At the PBE level, substitutional Mn on the Al site (Mn_{Al}) in A15 AlMo3 in Pm-3n, cubic (sublattice concentration 1/8) shows a density of states within about 0.4 eV of the Fermi level of 0.528 states/eV per atom, a spin polarisation near the Fermi level of 7.68 %, a net spin moment of the cell of 3.301 μB and a largest spin moment on one atom of 2.800 μB.
At the HSE06@PBE level, a (1 1 0) slab of ferroelectric NaNO2 (14.8 Å thick film) shows a theoretical smallest direct gap of 4.422 eV. Experiment gives bulk NaNO2 (Imm2) an optical gap of 3.14 eV (293 K).
At the HSE06@PBE level, the (0001) surface of hexagonal diamond Si in P63/mmc (6.3 Å film, hydrogen-capped) shows an ionization potential of 5.10 eV.
According to MACE-MPA-0 (machine-learned potential), Al7CoTi4 in Pmmm, orthorhombic (remark: not the ground state) has a formation energy of -0.41 eV/atom.
According to LDA, a (1 0 0) slab of Mn2SiGe in P21, monoclinic (9.2 Å thick film) has a density of states within about 0.2 eV of the Fermi level of 0.727 states/eV per atom, a spin polarisation near the Fermi level of -21.09 % and a largest spin moment on one atom of 2.684 μB.
At the HSE03 level, GeSi2N4 in P21/m, monoclinic shows a theoretical widest gap near the Fermi level of 4.794 eV and a theoretical gap between filled and empty levels of 4.794 eV.
At the vdW-DF2 level, a two-dimensional (2D) nanosheet of molybdomenite (PbSeO3) (1L) shows a theoretical smallest direct gap of 3.136 eV. As measured, bulk PbSeO3 (P21/m) has a band gap of 3.17 eV.
At the r2SCAN level, neutral antisite Ti on the Zr sublattice (Ti_{Zr}) in Ti3Zr2N5 in C2/m, monoclinic (30-atom host supercell) shows a density of states within about 0.4 eV of the Fermi level of 0.408 states/eV per atom.
According to r2SCAN, substitutional N on the O site (N_{O}) in alpha-GaAgO2 in R-3m, rhombohedral (sublattice concentration 1/14) (remark: doubtful: the moment doesn't fit the electron count, so bands are partly filled on this k-mesh) has a theoretical widest gap near the Fermi level of 1.034 eV and a theoretical gap between filled and empty levels of 0.000 eV. As measured, undoped GaAgO2 (R-3m) has an optical gap of 2.38 eV (optical onset).
At the LDA level, a neutral Se vacancy (next to 3 Ta) in TaWSe4 in P-6m2 (24-atom cell, from the pure elements) (remark: doubtful: it includes the strain energy of another functional's geometry) shows a formation energy of 3.16 eV.
At the PBE level, Zn2SiO4 in I-42d shows a theoretical band gap of 2.80 eV. When Zn2SiO4 (willemite, R-3) is measured, the band gap is 5.4 eV.
At the PBE level, the (100) surface of Y2AlSnGe2 in C2/m (15.6 Å film) shows a mean distance to the nearest neighbour of 2.863 Å, a distance between the film's outermost nuclei of 13.66 Å and a shortest distance between two atoms of 2.763 Å.
At the PBE+D3(BJ) level, a sheet of alpha-SnO in P4/nmm (1 layer) shows a cleavage energy of 0.55 J/m2.
At the LDA level, a (0001) slab of β-Si3N4 (4.4 Å thick film) shows an ionization potential of 6.11 eV.
According to PBEsol, a neutral missing Nb atom (v_{Nb}) (next to 6 P) in Nb3TaAsP3 in Pmm2, orthorhombic (32-atom host supercell) has a mean outward shift of the defect site's first shell of neighbours of -0.041 Å and a largest shift of a host atom of 0.078 Å.
According to PBE0, neutral antisite Pb on the Ti sublattice (Pb_{Ti}) in tetragonal TiPbO3 (30-atom host supercell) has a theoretical widest gap near the Fermi level of 3.531 eV and a theoretical gap between filled and empty levels of 3.531 eV.